Calculated properties

Calculations on trigonal Sr3Ag2Cd2P4 in P-3m1 with PET-OMat-S (machine-learned potential) yield a lowest zone-center optical phonon frequency (negative if imaginary) of 44.26 cm-1.
Calculations on tetragonal ordered RhIn0.2Al0.8 in P4/mmm with MACE-MPA-0 (machine-learned potential) yield a lowest zone-center optical phonon frequency (negative if imaginary) of 62.84 cm-1.
Calculations on monoclinic RbNa2Sc3Se6 in Cm with PBEsol yield a lowest zone-center optical phonon frequency (negative if imaginary) of 79.97 cm-1.
With HSE06, we obtain for tetragonal LaPt2Cu2 in P4/mmm a lowest zone-center optical phonon frequency (negative if imaginary) of 57.71 cm-1.
Calculations on Zr2NiAl in Pmm2 with HSE06 yield a lowest zone-center optical phonon frequency (negative if imaginary) of 79.19 cm-1.
With r2SCAN, we obtain for monoclinic MgAg2Al2 in C2/m a lowest zone-center optical phonon frequency (negative if imaginary) of 68.78 cm-1.
Calculations on monoclinic LiCuGa2Se2S2 in C2 with r2SCAN yield a lowest zone-center optical phonon frequency (negative if imaginary) of 75.23 cm-1.
Calculations on tetragonal Ta5Fe in P4/mmm ((100)-plane biaxial strain: -2.4%) with PET-OMat-S (machine-learned potential) yield a lowest zone-center optical phonon frequency (negative if imaginary) of 51.01 cm-1.
With SG4, we obtain for α-quartz GeO2 in P3121 (-1.5% biaxial strain in the (0001) plane) a lowest zone-center optical phonon frequency (negative if imaginary) of 122.9 cm-1, a mean electronic dielectric constant ε∞ of 3.161, a long-wavelength refractive index n∞ averaged over polarisation directions of 1.778 and a birefringence n∥ − n⊥ relative to the optic axis of 0.040. Experiment gives unstrained GeO2 (P42/mnm) an electronic permittivity of 4.4 (along c). Experiment gives unstrained GeO2 (crystalline, 4-coordinated Ge, P3121) a refractive index of 1.708 (at 589 nm, mean over crystal directions if anisotropic). Experiment gives unstrained GeO2 (hexagonal, P3121) a size of the birefringence of 0.04.
With SevenNet-0 (machine-learned potential), we obtain for A15 trichromium silicide a lowest zone-center optical phonon frequency (negative if imaginary) of 111.0 cm-1.
Calculations on rhombohedral ordered In0.6Al0.4P0.4Sb0.6 in R3m ((0001)-plane biaxial strain: -3%) with PBEsol yield a lowest zone-center optical phonon frequency (negative if imaginary) of 26.44 cm-1.
With r2SCAN, we obtain for cubic FeNbF6 in Fm-3m ((001)-plane biaxial strain: +0.5%) (remark: doubtful: the run may have ended in a false, metastable or unconverged electronic or spin state) a lowest zone-center optical phonon frequency (negative if imaginary) of -964.1 cm-1.
Calculations on Sn4S5 in I4/m with LDA yield a lowest zone-center optical phonon frequency (negative if imaginary) of 67.68 cm-1.
Calculations on tetragonal Cs2PtF4Cl2 in I4/mmm (uniaxial [001] strain of -2%) with PBEsol yield a lowest zone-center optical phonon frequency (negative if imaginary) of 30.20 cm-1, a mean electronic dielectric constant ε∞ of 2.852, a long-wavelength refractive index n∞ averaged over polarisation directions of 1.689 and a birefringence n∥ − n⊥ relative to the optic axis of 0.156.
Calculations on rhombohedral La2Rh3Ge in R-3m with MACE-MPA-0 (machine-learned potential) yield a lowest zone-center optical phonon frequency (negative if imaginary) of 61.97 cm-1.
Calculations on rhombohedral BaSrAsI in R3m (ε_biax = +1.6% in the (11-20) plane, all other strains zero) with MACE-MPA-0 (machine-learned potential) yield a lowest zone-center optical phonon frequency (negative if imaginary) of 39.19 cm-1.
With PBEsol, we obtain for MgLi2SnSSe3 in Cm a lowest zone-center optical phonon frequency (negative if imaginary) of 64.89 cm-1, a mean electronic dielectric constant ε∞ of 5.425 and a long-wavelength refractive index n∞ averaged over polarisation directions of 2.329.
Calculations on tetragonal ZrTi2AgN in P4/mmm with PET-OMAD-S (machine-learned potential) yield a lowest zone-center optical phonon frequency (negative if imaginary) of 122.3 cm-1.
With PBEsol, we obtain for monoclinic Ti2V3C4 in C2/m a lowest zone-center optical phonon frequency (negative if imaginary) of 223.5 cm-1.
Calculations on monoclinic Ga3AlN3Sb in Cm ((001)-plane biaxial strain: +1.2%) with r2SCAN yield a lowest zone-center optical phonon frequency (negative if imaginary) of 114.0 cm-1.
Calculations on ferroelectric lithium tantalate in R3c (uniaxial [0001] strain of -3%) with PBEsol yield a lowest zone-center optical phonon frequency (negative if imaginary) of 136.2 cm-1, a direction-averaged lattice contribution to the thermal conductivity at room temperature of 6.341 W/m·K, a κL (⊥ c, 300 K) of 5.687 W/m·K, a c-axis component of the lattice thermal conductivity tensor at room temperature of 7.649 W/m·K and an average lattice thermal conductivity of the isotopically pure crystal at room temperature of 6.357 W/m·K. Experimentally, unstrained LiTaO3 (R3c) has a thermal conductivity of 4.4 W/(m K) (298 K) and a thermal conductivity of 4.2 W/(m K) (single crystal).
Calculations on trigonal MgLaCuP2 in P3m1 ((11-20)-plane biaxial strain: -1.6%) with r2SCAN yield a lowest zone-center optical phonon frequency (negative if imaginary) of 92.22 cm-1, a mean electronic dielectric constant ε∞ of 12.11 and a long-wavelength refractive index n∞ averaged over polarisation directions of 3.481.
Calculations on La2SbSe in P4/mmm with PBEsol yield a lowest zone-center optical phonon frequency (negative if imaginary) of 63.16 cm-1, a phonon-limited basal-plane resistivity at room temperature of 25.72 μΩ cm, a 300 K lattice-scattering resistivity along c of 22.92 μΩ cm, an e-ph coupling constant of 0.254 and an electronic MFP λe (T = 300 K) of 8.998 nm.
With HSE06+D3, we obtain for rhombohedral Zr3S2Se4 in R3 (uniaxial [0001] strain of +2%) a lowest zone-center optical phonon frequency (negative if imaginary) of 64.44 cm-1.